DFT results

ZrSSe in P3m1, +2.4% uniaxial strain along [11-20], other dimensions held by optB88-vdW => wavenumber of the lowest-lying optical phonon at the Brillouin zone centre (negative if imaginary) 104.9 cm^-1
MgCsBr3 in P6_3/mmc, #194, lattice parameters set to CsCdBr3 values by DFT-r2SCAN => wavenumber of the lowest-lying optical phonon at the Brillouin zone centre (negative if imaginary) 17.54 cm^-1, average high-frequency dielectric constant 2.806, polarization-averaged long-wavelength refractive index 1.675, double refraction (n_e − n_o) 0.024
tetragonal TiPbO3 in P4mm, #99, -1% (001) biaxial strain by DFT-PBE => wavenumber of the lowest-lying optical phonon at the Brillouin zone centre (negative if imaginary) 94.94 cm^-1, average high-frequency dielectric constant 6.119, polarization-averaged long-wavelength refractive index 2.474, double refraction (n_e − n_o) -0.051 [lab value: unstrained TiPbO3 (P4mm): electronic permittivity 7 (300 K), refractive index 2.668 (ceramic, at 633 nm, 300 K, ellipsometry)]
AlCoRuNb in P4mm, #99, [001] axis strained by +2%, remaining dimensions unchanged by DFT-PBEsol (remark: doubtful: differences from other cells or methods may come from unequal k-meshes, smearings or other settings) => wavenumber of the lowest-lying optical phonon at the Brillouin zone centre (negative if imaginary) 155.5 cm^-1
CuAl2 in P4/mmm, #123 by DFT-r2SCAN => wavenumber of the lowest-lying optical phonon at the Brillouin zone centre (negative if imaginary) 150.2 cm^-1
CoAgGe2 in Pmn21 by PET-OMat-S (machine-learned potential) => wavenumber of the lowest-lying optical phonon at the Brillouin zone centre (negative if imaginary) 39.25 cm^-1
SiO2 in I4_1/amd, #141, -2.4% strain applied along the [100] axis by non-SCC DFTB (tight binding) => wavenumber of the lowest-lying optical phonon at the Brillouin zone centre (negative if imaginary) 372.4 cm^-1
CuInS2 in P3m1, on the lattice of CuInSe2 by DFT-PBE => wavenumber of the lowest-lying optical phonon at the Brillouin zone centre (negative if imaginary) 40.25 cm^-1
Mg4PCl5 in P-62m, #189 by optB88-vdW => wavenumber of the lowest-lying optical phonon at the Brillouin zone centre (negative if imaginary) 69.67 cm^-1
chalcopyrite CdSiAs2, biaxially strained by +4.5% in the (001) plane, cell otherwise fixed by DFT-PBE => wavenumber of the lowest-lying optical phonon at the Brillouin zone centre (negative if imaginary) 48.97 cm^-1
fluorite-type CoSi2 in Fm-3m, -1% biaxial strain in the (001) plane by DFT-PBEsol => wavenumber of the lowest-lying optical phonon at the Brillouin zone centre (negative if imaginary) 331.3 cm^-1
Al2LaGe2 in P-3m1, #164 by PET-MAD-S 1.6 (machine-learned potential) => wavenumber of the lowest-lying optical phonon at the Brillouin zone centre (negative if imaginary) 94.27 cm^-1